We ran rSCAN on AlGeMn (space group I4mm, no. 107) and found that its ΔHf is -0.07 eV atom⁻¹.
When Fe6NSc2 (space group P4/mmm, no. 123) is calculated with HSE (remark: doubtful: the cells may be in different spin or electronic states, so their differences needn't come from the stated change), the largest atomic spin magnetic moment is 2.634 Bohr magnetons.
We ran r²SCAN on Al4C6Ti3 (space group R-3m, no. 166) (with the lattice vectors of Al4Zr3C6) and found that its avg. NN distance rNN is 2.130 angstrom and its mean distance d_avg of the 6 nearest atoms from the Ti site is 2.319 angstrom.
When MnNi5 (space group P-62m, no. 189) is calculated with mBEEF, the net magnetic moment μ is 1.16 Bohr magnetons per atom.
We ran HSE on CsCl-type BrTl (space group Pm-3m, no. 221) and found that its cell volume per atom is 32.8 Å³/atom. Experimentally, it has a volume of 31.52 Å³/atom (diffraction).
We ran HSE on NpSn3 (space group P4/mmm, no. 123) and found that its theoretical electronic band gap is 0.00 eV. In experiments on NpSn3 (Pm-3m), the band gap is 0 eV (a metal, no gap).
When C3H9ClSi (space group P21/m) (at 1 GPa) is calculated with BLYP+D3 (remark: doubtful), the mh* (harmonic average over directions) is 1.892 m_e.
We ran WC on KAsHf2O6 (space group Amm2) (at 6 GPa) and found that its theoretical lowest direct band-gap energy E_dir is 3.793 eV.
When FeRu2 (space group I4/mmm) is calculated with r²SCAN, the cell volume per atom is 13.1 Å³/atom.
When Bi2GaIn (space group C2/m, no. 12) ((001) plane strained biaxially by +0.8%) is calculated with r²SCAN, the theoretical electronic band gap is 0.00 eV.
When ScSn4TiZr4 (space group P4/m, no. 83) is calculated with r2SCAN+SOC, the cell volume per atom is 22.5 Å³/atom.
When low-temperature monoclinic BaBiO3 (space group P21/c, no. 14) is calculated with HSE, the theoretical electronic band gap is 0.56 eV.
We ran r²SCAN on Bi2FeO6Sr (space group R3, no. 146) (uniaxially strained by +3% along [0001], zero transverse strain) and found that its largest atomic spin magnetic moment is 4.045 Bohr magnetons, its strain energy per atom is 4.739 meV per atom and its uniaxial stress (tension positive) is 3.893 GPa.
We ran r²SCAN on La3N3P2Zn2 (space group I4/mmm, no. 139) and found that its crystal density is 6.351 g/cm³, its avg. NN distance rNN is 2.170 angstrom, its lattice parameter a is 3.896 angstrom, its unit cell dimension c is 22.45 angstrom and its mean distance d_avg of the 4 nearest atoms from the Zn site is 2.447 angstrom.
We ran r²SCAN on ZrNi2Si2 (space group I4/mmm) and found that its electronic DOS in a window of about ±0.2 eV centered on the Fermi energy is 0.548 states/eV per atom.
When PbTe5Zn4 (space group I4/mmm, no. 139) is calculated with SCAN, the electronic DOS in a window of about ±0.2 eV centered on the Fermi energy is 0.363 states/eV per atom.
We ran r²SCAN on CdTiCl6 (space group R-3) (remark: doubtful) and found that its mh* (harmonic average over directions) is 1.442 m_e.
When BaF6NaNi (space group C2, no. 5) (with the lattice vectors of BaCuNiF6) is calculated with GGA-PBEsol, the largest atomic spin magnetic moment is 0.758 Bohr magnetons.
When BIn4P5 (space group I-4m2, no. 119) is calculated with GFN1-xTB (tight binding), the cell volume per atom is 23.5 Å³/atom.
We ran r²SCAN on PbGe2Si5 (space group Pmm2) (at 8 GPa) and found that its distance from Ge to its farthest first-shell neighbor is 2.357 angstrom and its (V − V0)/V0 is -8.270 %.
When O10Sn3Sr4 (space group I4/mmm, no. 139) (+2.4% (100) biaxial strain, out-of-plane dimension fixed) is calculated with r²SCAN, the mh* (harmonic average over directions) is 1.322 m_e and the mean in-plane normal stress in the tension-positive convention is 7.542 GPa.
We ran PET-OMat-S (machine-learned potential) on Ag2S3Si (space group Cc, no. 9) and found that its cell volume per atom is 21.7 Å³/atom.
When HNiOF (space group R3m) (spins up-up-down-down) is calculated with sX-LDA, the net magnetic moment μ is 0.00 Bohr magnetons per atom.
We ran PBEsol+D3 on CsPbBr3 (space group P4/mbm) and found that its cell volume per atom is 38.5 Å³/atom. As measured, CsPbBr3 (Pnma) has a volume of 39.83 Å³/atom (diffraction).
We ran MACE-MPA-0 (machine-learned potential) on CoFe5Rh2 (space group I4/mmm, no. 139) and found that its cell volume per atom is 12.8 Å³/atom.
We ran MS-B86bl on Ag3Pt2 (space group R-3m, no. 166) (remark: doubtful: it includes the strain energy of another functional's geometry) and found that its ΔHf is -0.02 eV atom⁻¹.
We ran PET-OMat-S (machine-learned potential) on AgAuSn4 (space group R-3m, no. 166) and found that its energy relative to the P4/mmm ordering is 0.341 meV per atom.
We ran MACE-MPA-0 (machine-learned potential) on NaTbSe2 (space group R-3m) (+3% biaxial strain in the (11-20) plane, other dimensions held) and found that its strain energy per atom is 11.65 meV per atom and its mean in-plane normal stress in the tension-positive convention is 2.216 GPa.
We ran HSE on Au2ScSn2Y (space group P3m1, no. 156) and found that its theoretical electronic band gap is 0.00 eV.
We ran HSE on Ba2HfLi2S5 (space group C2/m, no. 12) and found that its theoretical lowest direct band-gap energy E_dir is 2.407 eV.
When CuFe2Sc3 (space group P4/mmm, no. 123) is calculated with LDA, the electronic DOS in a window of about ±0.2 eV centered on the Fermi energy is 0.885 states/eV per atom.
When Pb3S4Sn (space group Cmmm, no. 65) is calculated with r²SCAN, the cell volume per atom is 26.2 Å³/atom.